First-principles data

Calculations on Ge4Si7C [P3m1] (+0.75% equibiaxial strain in (0001)) with DFT (LDA) yield a calculated energy gap of 0.00 eV.
Calculations on MoBaSbO6 [P-31c] with DFT (r2SCAN) yield an enthalpy of formation of -2.26 eV per atom.
With r²SCAN+D3(BJ), we obtain for MoV2S8 [Cmm2] (external pressure of 0.5 GPa) a density of electronic states g(E) within roughly 0.4 eV on either side of the Fermi level of 0.318 states/eV per atom.
Calculations on B3Al3As2Sb4 [P3m1] with DFT-PBEsol yield a calculated energy gap of 0.00 eV.
With PET-OMat-S (machine-learned potential), we obtain for AuUSb2 [P4/nmm] (remark: not the ground state) an atomic volume of 23.9 Å^3/atom.
With r²SCAN+D3(BJ), we obtain for HfPt2S2Se4 [P3m1] (-0.8% biaxial strain in the (0001) plane) a calculated smallest direct gap of 1.155 eV.
Calculations on TaSc2C2 [C2/c] (-3% (001) biaxial strain, out-of-plane dimension fixed) with hybrid DFT (HSE06) yield a density of electronic states g(E) within roughly 0.2 eV on either side of the Fermi level of 0.245 states/eV per atom, a strain energy of 33.05 meV atom⁻¹ and a half-trace of the in-plane stress tensor (compression negative) of -13.11 GPa.
With DFT (r2SCAN), we obtain for In4PdIrBa2 [Amm2] a density of electronic states g(E) within roughly 0.2 eV on either side of the Fermi level of 0.430 states/eV per atom.
With hybrid DFT (HSE06), we obtain for Sr2Cs2PAs [P4mm] (-2.25% (001) biaxial strain, out-of-plane dimension fixed) a calculated energy gap of 1.95 eV.
Calculations on CdTlSbBr6 [P312] with DFT-PBEsol yield a unit-cell edge length a of 7.146 angstrom, a lattice parameter c of 7.077 angstrom, a theoretical density of 4.870 g/cm^3 and a mean distance to the closest neighbouring atom of 2.827 angstrom.
With vdW-DF-C09, we obtain for Sn2Ru [Fm-3m] an atomic volume of 21.6 Å^3/atom. In experiments on Sn2Ru (I4/mcm), the volume is 19.37 Å³/atom (diffraction).
Calculations on PdSrSb [P63/mmc] with DFT (r2SCAN) yield an atomic volume of 27.4 Å^3/atom.
Calculations on Bi2CdGa [Fm-3m] with DFT-PBEsol yield an enthalpy of formation of 0.11 eV per atom.
Calculations on AlTi5ZrAs2 [Amm2] with vdW-DF-C09 yield a density of electronic states g(E) within roughly 0.2 eV on either side of the Fermi level of 0.447 states/eV per atom.
With hybrid DFT (HSE06), we obtain for Heusler MnCo2Si [Fm-3m] (-1% biaxial strain in the (111) plane) a total magnetic moment per atom of 1.26 μ_B/atom. In experiments on unstrained MnCo2Si (Fm-3m), the saturation moment per atom is 1.27 μB (ground state).
Calculations on Ni5Pt3 [P4/mmm] with AM05 yield a density of electronic states g(E) within roughly 0.2 eV on either side of the Fermi level of 1.641 states/eV per atom, a spin polarisation of the electronic states near the Fermi level of -61.65 % and a maximum site-projected spin moment of 0.680 Bohr magnetons.